Q: What does GGA-PBEsol give for KNbO3 (P4mm) (+2% uniaxial strain along [001], other dimensions held)?
A: The lowest optical phonon at the zone centre (negative if imaginary) is -88.88 cm⁻¹, the mean electronic relative permittivity is 5.533, the long-wavelength refractive index (mean over directions) is 2.352 and the birefringence (extraordinary less ordinary index) is -0.282.
When unstrained KNbO3 (Amm2) is measured, the electronic permittivity is 4.69, the refractive index is 2.3 and the size of the birefringence is 0.1478 (single crystal).

Task: estimate the GGA-PBEsol result for ScCu4Al (F-43m, cubic).
Answer: computed band gap 0.00 eV

Task: estimate the SevenNet-0 (machine-learned potential) result for Nb2Ga (I4/mmm).
Answer: lowest optical phonon at the zone centre (negative if imaginary) 105.6 cm⁻¹

Q: What does r²SCAN+D3(BJ) give for CaMgZnWO6 (R3, rhombohedral) (remark: doubtful)?
A: The hole mass (harmonic mean over directions) is 3.313 m_e.

Task: estimate the PBEsol+D3(BJ) result for RbCl2 (I4/mmm, tetragonal).
Answer: energy of formation -1.70 eV per atom

Task: estimate the r²SCAN result for ScAu4 (I4/m, tetragonal).
Answer: volume 17.7 Å³ per atom

Task: estimate the r²SCAN result for BaSrCa2O2Se2 (P3m1, trigonal).
Answer: mean electron mass 0.36 electron masses

Task: estimate the MS-PBEl result for Ga2AlB2N5 (Imm2) (at 2 GPa).
Answer: computed smallest direct gap 3.252 eV

Task: estimate the PET-OMat-S (machine-learned potential) result for Hg2CdSeTe2 (Cm, monoclinic).
Answer: shear modulus (Hill average) 13.88 GPa, Young's modulus (Hill average) 36.93 GPa, Poisson's ratio (Hill average) 0.330, longitudinal speed of sound in a polycrystal 2.844 km/s, transverse speed of sound in a polycrystal 1.431 km/s and elastic Debye temperature 146.6 K

Q: What does BEEF-vdW give for NbMo3Se2Te6 (P3m1, trigonal)?
A: The volume is 26.0 Å³ per atom.

Q: What does GGA-PBEsol give for Sc5In3N8 (Pmmm, orthorhombic) (remark: without LO-TO splitting)?
A: The top optical phonon is 610 cm⁻¹.

Q: What does r²SCAN give for Sr2Au2GeSi (P4mm, tetragonal)?
A: The density is 7.521 g/cm³, the mean distance to the nearest neighbour is 2.836 Å, the lattice constant a is 4.558 Å, the lattice constant c is 7.120 Å and the mean distance from the Au site to its 4 nearest neighbours is 2.677 Å.

Q: What does AM05 give for ZnPbF6 (R-3, rhombohedral)?
A: The volume is 14.0 Å³ per atom.
Experiment gives it a volume of 13.86 Å³/atom (diffraction).

Task: estimate the DFT-LDA result for AgSn2Te3 (Immm, orthorhombic) (+3% [010] uniaxial strain).
Answer: density of states within about 0.2 eV of the Fermi level 0.372 states/eV per atom, energy relative to the unstrained cell 8.301 meV/atom and uniaxial stress, positive in tension 3.009 GPa

Q: What does optB86b-vdW give for Hf2TiZr6Ag3 (Cmmm, orthorhombic)?
A: The density of states within about 0.4 eV of the Fermi level is 0.887 states/eV per atom.

Task: estimate the AM05 result for NaLiBe2Bi2 (P-3m1, trigonal).
Answer: volume 20.9 Å³ per atom